DFT results

Compound	Space group	Case	Functional	Remark	Result	measured
hexagonal intermetallic NbMnFe4	P-6m2	-	PET-OMat-S (machine-learned potential)	-	elastic constant C44 49.52 GPa	-
CsInMoS4	F-43m	-	DFT (r2SCAN)	-	hole mass (harmonic mean over directions) 0.709 m_e	-
orthorhombic potassium magnesium manganese fluoride (KMgMnF6)	Imma	-	DFT (r2SCAN)	-	largest spin moment on one atom 3.720 μB	-
cubic O4 Si1 Ti1	F-43m	started as F-43m	rigid-ion Morse (force field)	-	lowest optical phonon at the zone centre (negative if imaginary) 80.54 cm⁻¹	-
tetragonal intermetallic RuNiAl2	P4/mmm	-3% biaxial strain in the (001) plane	DFT (PBEsol)	without LO-TO splitting	highest zone-center phonon frequency 375 cm⁻¹	-
rhombohedral Ge2 Sb1 V1	R3m	+1.6% biaxial strain in the (0001) plane, other dimensions held	DFT (PBEsol)	-	density of states within about 0.2 eV of the Fermi level 0.787 states/eV per atom; mean Fermi velocity 2.433 10⁵ m/s; energy relative to the unstrained cell 4.449 meV/atom; mean in-plane stress, positive in tension 2.321 GPa	-
tetragonal calcium magnesium bismuth fluoride (CaMgBiF)	P4/nmm	-	optB88-vdW	-	volume 22.5 Å³ per atom	-
Co2OS	P-6m2	-	DFT (r2SCAN)	doubtful	density of states within about 0.2 eV of the Fermi level 0.473 states/eV per atom	-
rhombohedral C4 Hf1 Si3	R3m	-	DFT (PBEsol)	-	formation energy -0.11 eV per atom	-
monoclinic As2 Cl2 Lu1 V1	Pm	-	PBE+D3(BJ)	-	lattice constant a 6.136 Å; lattice constant b 3.535 Å; lattice constant c 6.331 Å; density 5.403 g/cm³; mean distance to the nearest neighbour 2.457 Å; β of the conventional cell 91.50 °	-
orthorhombic Ge1 O4 Sn1	Cmmm	-	hybrid DFT (HSE06)	-	calculated smallest direct gap 2.357 eV	-
BaPbZr2O6	Pmm2	-	PBE+U	-	volume 15.1 Å³ per atom	-
tetragonal Br2 C1 O3 Pb2	P4/mbm	at 2.5 GPa	DFT (r2SCAN)	-	volume 19.0 Å³ per atom	Br2 C1 O3 Pb2 (P4/mbm) at ambient pressure: volume = 19.67 Å³/atom (diffraction)
hexagonal molybdenum vanadium telluride (MoVTe4)	P-6m2	-	rev-vdW-DF2	-	formation energy -0.28 eV per atom	-
tetragonal intermetallic NaEuZn2	P4/mmm	at 2 GPa	PET-OMat-S (machine-learned potential)	-	volume 23.2 Å³ per atom	-
tetragonal barium titanium ruthenium oxide (Ba2TiRuO6)	P4/mmm	-0.5% biaxial strain in the (001) plane	WC	-	density of states within about 0.2 eV of the Fermi level 0.388 states/eV per atom	-
orthorhombic Ge1 Si1 Ti2	Pmmm	-1% uniaxial strain along [001]	MACE-MPA-0 (machine-learned potential)	-	energy relative to the unstrained cell 0.372 meV/atom; uniaxial stress, positive in tension -0.752 GPa	-
IrMn	Cmmm	-	DFT (r2SCAN)	not the ground state	formation energy -0.14 eV per atom	-
monoclinic Ag1 H8 Li2 N4 Na1	C2	+2.4% uniaxial strain along [001]	DFT (PBEsol)	-	volume 9.7 Å³ per atom	-
cubic intermetallic Mg2PdAl	F-43m	-	DFT (PBEsol)	-	density 4.611 g/cm³; mean distance to the nearest neighbour 2.771 Å; lattice constant a 6.400 Å; mean distance from the Mg site to its 8 nearest neighbours 2.771 Å	-
Br1 I7 Pb2 Sn2	-	sheet, +2% biaxial strain in its plane	hybrid DFT (HSE06)	-	electron affinity 4.02 eV	-
Fe2CoNi	Pmmm	-	PET-OMat-S (machine-learned potential)	-	formation energy 0.00 eV per atom	-
In6As5N	P31m	+2.4% biaxial strain in the (0001) plane, other dimensions held	DFT (r2SCAN)	-	mean distance to the nearest neighbour 2.477 Å; shortest distance from N to its first shell of neighbours 2.218 Å; longest distance from N to its first shell of neighbours 2.251 Å	-
orthorhombic Co1 Ge1 Pd1 Si1	Pmn21	-	DFT (PBE)	-	formation energy -0.38 eV per atom	-